First-principles data

At the r2SCAN+D3(BJ) level, zirconium trichloride (ZrCl3) [No. 193] (+1.6% isotropic strain within the (0001) plane) (remark: doubtful: the k-points may have missed a band edge, or a crossing of bands) shows an electronic DOS in a window of about ±0.2 eV centered on the Fermi energy of 0.059 states/eV per atom.

According to DFT-PBEsol, Ru3YSi2 [No. 191] has a cell parameter a of 5.482 angstrom, a length of lattice vector c of 3.622 angstrom, a calculated density of 7.895 g cm⁻³, a mean nearest-neighbor separation of 2.532 angstrom, a shortest bond length from Si to its first coordination sphere of 2.405 angstrom and a maximum first-shell bond length around silicon of 2.405 angstrom.

At the r2SCAN+rVV10 level, fcc cobalt shows a magnetization M of 1.8 μ_B/atom. When it is measured, the saturation moment per atom is 1.7 μB (close-packed cubic).

At the DFT-PBEsol level, MoZrTe8 [No. 89] shows a cell parameter a of 6.466 angstrom, a length of lattice vector c of 6.871 angstrom, a calculated density of 6.983 g cm⁻³ and a mean nearest-neighbor separation of 2.839 angstrom.

According to PET-OMat-S (machine-learned potential), Cs4HfSnCl12 [R-3m] has a compression modulus of 9 GPa.

According to BLYP, cubic barium zirconate (at 5 GPa) has a calculated electronic band gap of 3.3 eV. Measurements on BaZrO3 (perovskite, Pm-3m) at ambient pressure find a band gap of 5.0 eV (powder, optical spectroscopy).

According to HSE06@PBE, spinel cadmium indate [No. 227] has a calculated direct band gap of 2.503 eV.

According to revPBE, SnSe2 [I-42d] has a calculated electronic band gap of 1.1 eV. Experimentally, SnSe2 (P-3m1) has a band gap of 1.21 eV (300 K, piezoreflectance).

At the DFT-PBE level, Li3NO4 [No. 62] shows an elastic Debye temperature θD of 664.8 K.

According to PET-MAD-S 1.6 (machine-learned potential), SrHfI2 [P-3m1] has a formation energy per atom of -0.5 eV atom⁻¹.

According to DFT-PBE, ReSc2O5 [No. 85] (remark: doubtful) has a me* of 0.54 mₑ.

At the DFT-PBEsol level, SnGe [No. 160] (+1% isotropic strain within the (0001) plane) shows an electronic DOS in a window of about ±0.2 eV centered on the Fermi energy of 0.169 states/eV per atom and an average in-plane stress (tensile positive) of 0.922 GPa.

At the DFT (LDA) level, CuNiCo [No. 156] (-0.75% isotropic strain within the (10-10) plane) shows an atomic volume of 10 Å³ per atom.

At the vdW-DF2 level, TiGe [No. 129] (remark: doubtful: it includes the strain energy of another functional's geometry) shows a formation energy per atom of -0.1 eV atom⁻¹.

At the DFT (LDA) level, PtCuSn2 [P-3m1] (+1% biaxial strain in the (0001) plane) shows an atomic volume of 19 Å³ per atom.

At the DFT-PBE level, Ga4Te2SeS [Pm] shows a formation energy per atom of -0.4 eV atom⁻¹.

According to SevenNet-l3i5 (machine-learned potential), TaPb2ScO6 [No. 38] (+3.6% isotropic strain within the (010) plane) has a wavenumber of the lowest-lying optical phonon at the Brillouin zone centre (negative if imaginary) of 45.10 cm-1.

According to PBE+D3(BJ), ReMo3S5Se3 [No. 6] has a cell parameter a of 5.492 angstrom, a unit-cell edge length b of 3.164 angstrom, a length of lattice vector c of 12.34 angstrom, a calculated density of 6.749 g cm⁻³, a mean nearest-neighbor separation of 2.428 angstrom and a β (conventional cell) of 90.09 deg.

At the DFT-r2SCAN level, VNb2Ta2N5 [No. 12] (remark: doubtful: it includes the strain energy of another functional's geometry) shows a formation energy per atom of -1.1 eV atom⁻¹.

According to PBE+D3(BJ), Ga2SeS [No. 187] (uniaxially strained by -2.4% along [1-100]) has a harmonic mean of the directional hole effective masses of 0.309 mₑ, an energy relative to the unstrained structure of 4.090 meV atom⁻¹ and a uniaxial stress (+ tensile, − compressive) of -2.285 GPa.

According to DFT-PBEsol, NbTiHf2N4 [No. 47] (-2% isotropic strain within the (100) plane) has a maximum first-shell bond length around nitrogen of 2.245 angstrom and an ε⊥ (normal to the (100) plane) of 1.614 %.

At the DFT-PBE level, Ni8PdFe2Mn [No. 99] (uniaxially strained by +0.75% along [001]) shows an electronic DOS in a window of about ±0.4 eV centered on the Fermi energy of 0.864 states/eV per atom, a spin polarization P close to the Fermi level of -43.26 %, a largest local spin magnetic moment μ_spin of 3.361 Bohr magnetons, an energy relative to the unstrained structure of 0.296 meV atom⁻¹ and a uniaxial stress (+ tensile, − compressive) of 1.147 GPa.

At the DFT (LDA) level, Pb2SeTe [No. 156] shows a calculated direct band gap of 0.866 eV. As measured, PbSe0.5Te0.5 (alloy, Fm-3m) has a band gap of 0.3 eV (300 K, optical gap).

At the GFN1-xTB (tight binding) level, wurtzite indium phosphide [No. 186] shows a compression modulus of 68 GPa. Experiment gives InP (F-43m) a bulk modulus of 71 GPa (from measured elastic constants).